First-principles data

Ca2CdI6 (C2/m) by HISS -> calculated smallest direct gap 3.947 eV
AlInO3, slab cut parallel to the (100) plane, about 10 Å thick (on the ordered crystal's own axes), with S for the outermost O by HSE06 hybrid DFT -> calculated smallest direct gap 2.800 eV
(11-20)-oriented Al3BN2P2 surface (P3m1), 6.6 Å film by HSE06 hybrid DFT -> calculated smallest direct gap 2.457 eV
(10-10)-oriented cadmium oxide surface (P6_3/m), 4.9 Å film by HSE06 hybrid DFT -> calculated smallest direct gap 0.684 eV; vs experimental value: bulk CdO (rocksalt, Fm-3m): smallest direct gap 2.3 eV (optical band gap)
osmium disilicide (Cmce) by DFT (PBEsol) -> calculated smallest direct gap 0.897 eV
OsSr2H6 (Fm-3m) by GW (G0W0@r2SCAN) -> calculated smallest direct gap 4.029 eV
Ag2HgGeSe4 (I-42m) by HSE06 hybrid DFT -> calculated smallest direct gap 0.514 eV
CdGeO3 (C2/c) by DFT (PBEsol) -> calculated smallest direct gap 1.613 eV
PbMgBr4 (P2/m), isolated sheet, 1 layer by HSE06+D3 -> calculated smallest direct gap 4.637 eV, hole mass (harmonic mean over directions) 0.809 m_e
CsTl2NbTe4 (I-42m) by SCAN+rVV10 -> calculated smallest direct gap 1.899 eV
Al2In3Sb5 (Imm2) by HSEsol -> calculated smallest direct gap 0.944 eV
Mo2SeS3 (Pm), sheet, 3 layers by mTASK -> calculated smallest direct gap 1.117 eV
(1 1 1)-oriented ZrRb2Br6 surface (Fm-3m), 12.3 Å film by evGW0@r2SCAN -> calculated smallest direct gap 6.266 eV
(1 0 0)-oriented zinc diphosphide surface (Pna2_1), 9.2 Å film by HSE06 hybrid DFT -> calculated smallest direct gap 2.389 eV; vs experimental value: bulk ZnP2 (P43212): smallest direct gap 2.46 eV (at an unstated temperature)
(1 1 0)-oriented CoCaLiH6 surface (F-43m), 9.4 Å film by r2SCAN meta-GGA -> calculated smallest direct gap 2.423 eV
(0 0 1)-oriented NiSeS surface (P2_13), 8.5 Å film by HSE06 hybrid DFT (remark: doubtful) -> calculated smallest direct gap 0.562 eV